* orthorhombic AlIn₄P₄Sb in Imm2, ε_biax = -3% in the (001) plane: DFT (r2SCAN) median photon energy hν for optical transitions 4.365 eV, strain energy per atom 14.74 meV per atom, mean in-plane normal stress in the tension-positive convention -3.097 GPa
* NbNi3 in Pmmn, -3% uniaxial strain along [100], other dimensions held: hybrid DFT (HSE06) electronic density of states near the Fermi level (within about 0.2 eV) 0.389 states/eV per atom, strain energy per atom 14.08 meV per atom, uniaxial stress σ (positive in tension) -12.82 GPa
* MoCoGaC in P-3m1: r2SCAN+rVV10 formation energy per atom -0.05 eV/atom
* rhombohedral Ag₆Pd in R3̄m: DFT (r2SCAN) volume per atom 17.0 Å^3/atom
* monoclinic HfS₈Sn₂Zr in P2/m, applied [100]–[010] shear of +4.5%: HSE06+D3 calculated electronic band gap 1.06 eV
* orthorhombic PbS₃Sn in Cmcm: hybrid DFT (HSE06) calculated electronic band gap 1.63 eV; vs measured: PbS3Sn (orthorhombic, Pnma): band gap = 1.05 eV
* NbCoSe2 in P-4m2, +1.2% biaxial strain in the (001) plane: vdW-DF-cx net spin moment 0.09 μ_B/atom
* LaSiO in R-3m: DFT (PBEsol) photon energy at which the absorption coefficient reaches 10 μm⁻¹ 1.361 eV, reflectivity at 589 nm 38.36 %, refractive index at a wavelength of 589 nm 3.796, imaginary refractive index (589 nm) 1.278, refractive index at a wavelength of 193 nm 1.688, imaginary refractive index (193 nm) 1.928
* C20H14N2S6 in P21/c, at 4.5 GPa: rVV10 volume per atom 9.9 Å^3/atom; vs measured: C20H14N2S6 (P21/c) at ambient pressure: volume = 12.11 Å³/atom (271 K, diffraction)
* tetragonal AlCo₄GeMn₂ in P4/mmm, ε_[001] = +1.5%, uniaxial: DFT (r2SCAN) lattice parameter a 3.991 Å, c 5.760 Å, ρ_calc 8.057 g/cm^3, mean nearest-neighbour distance 2.457 Å, minimum first-shell coordination distance d_min of Ge 2.453 Å, d_max from Ge to its first coordination shell 2.453 Å
* tetragonal HfSb in P4/nmm: BEEF-vdW (remark: doubtful: it includes the strain energy of another functional's geometry) ΔE relative to P63/mmc -42.64 meV per atom
* hexagonal CSn in P6₃mc, uniaxial strain ∥ [112̄0]: +1.6%, transverse dimensions constant: optB88-vdW calculated lowest direct band-gap energy E_dir 1.054 eV
* orthorhombic B₄Co₃Fe₄Ni in Amm2: rSCAN (remark: doubtful: it includes the strain energy of another functional's geometry) formation energy per atom -0.22 eV/atom
* Ni2VTaO6 in R3: AM05 maximum site-projected spin moment 1.488 μ_B
* Y5O7 in C2/m, +4.5% uniaxial strain along [010], other dimensions held: DFT (PBEsol) electronic density of states near the Fermi level (within about 0.4 eV) 0.169 states/eV per atom, strain energy per atom 22.58 meV per atom, uniaxial stress σ (positive in tension) 11.43 GPa
* β-O₇V₂Zn₂ in C2/m: DFT (PBEsol) volume per atom 12.0 Å^3/atom; vs measured: volume = 12.71 Å³/atom (diffraction)
* monoclinic SeTe₇W₄ in Pm: HSE06@PBE calculated electronic band gap 1.19 eV
* tetragonal HgMg₂Te₅Zn₂ in I4̄m2: PET-MAD-S 1.6+D3(BJ) (machine-learned potential) B0 42 GPa
* trigonal HfSnTaTe₆ in P3m1, uniaxial strain ∥ [112̄0]: +3%, transverse dimensions constant: DFT-LDA electronic density of states near the Fermi level (within about 0.2 eV) 0.523 states/eV per atom
* rhombohedral CrO₂V in R3̄m: DFT (PBEsol) (remark: not the ground state) electronic density of states near the Fermi level (within about 0.2 eV) 0.745 states/eV per atom, mean Fermi velocity ⟨vF⟩ 2.707 10⁵ m/s, spin polarisation of the electronic states near the Fermi level 11.10 %, maximum site-projected spin moment 2.463 μ_B
* cubic Ca₂Rh in Fm3̄m: PET-OMat-S (machine-learned potential) formation energy per atom -0.23 eV/atom
* rhombohedral CoGe₂Mn₃V₂ in R3m: MACE-MPA-0 (machine-learned potential) volume per atom 11.9 Å^3/atom
* tetragonal CoV₈ in I4/mmm: PET-OMat-S (machine-learned potential) Hill shear modulus 41.89 GPa, Hill-averaged Young's modulus 116.8 GPa, elastic modulus C11 288.2 GPa, elastic modulus C12 126.6 GPa, elastic modulus C13 139.8 GPa, elastic modulus C33 275.2 GPa
* tetragonal Li₈Pt in I4/mmm: DFT (r2SCAN) electronic density of states near the Fermi level (within about 0.2 eV) 0.370 states/eV per atom
* LaAlS3 in R-3c, +3% uniaxial strain along [1-100], other dimensions held: MN15 (remark: doubtful: the cells may differ in a second way, such as a distortion that only some of them made, so their differences needn't come from the stated change) calculated electronic band gap 4.06 eV
* tetragonal HfO₄Ti in P4̄2₁m, ε_biax = +0.5% in the (001) plane: DFT (PBEsol) orientationally averaged effective hole mass (harmonic average) 2.501 m0, strain energy per atom 0.536 meV per atom, mean in-plane normal stress in the tension-positive convention 1.828 GPa
* monoclinic CaP₄Sr in C2, P = 2 GPa: DFT (r2SCAN) d_max from Ca to its first coordination shell 3.146 Å, (V − V0)/V0 -4.409 %
* trigonal H₆MgPbSr in P3m1, applied [0001]–[11̄00] shear of +3.6%: mBJ photon energy at which the absorption coefficient reaches 10 μm⁻¹ 3.787 eV, reflectivity at 589 nm 16.61 %, refractive index at a wavelength of 589 nm 2.376, imaginary refractive index (589 nm) 0.000, refractive index at a wavelength of 193 nm 1.589, imaginary refractive index (193 nm) 1.515
* trigonal Au₂Ba₃P₄Zn₂ in P3̄m1, P = 4 GPa: hybrid DFT (HSE06) calculated electronic band gap 0.00 eV
* beta-Si₂W, ε_[0001] = +2%, uniaxial: DFT (r2SCAN) reflectivity at 589 nm 56.28 %, refractive index at a wavelength of 589 nm 6.108, imaginary refractive index (589 nm) 2.315, refractive index at a wavelength of 193 nm 2.508, imaginary refractive index (193 nm) 3.431; vs measured: unstrained Si2W (C11b, I4/mmm): refractive index = 3.369 (single crystal, at 400 nm, along c, reflectivity and ellipsometry)
* orthorhombic Cl₂LiO₄Sb₃ in Amm2: PBEsol+D3(BJ) calculated electronic band gap 1.81 eV
* Sc2Cr2CSi2 in C2/m, at 8 GPa: DFT (PBEsol) volume per atom 13.3 Å^3/atom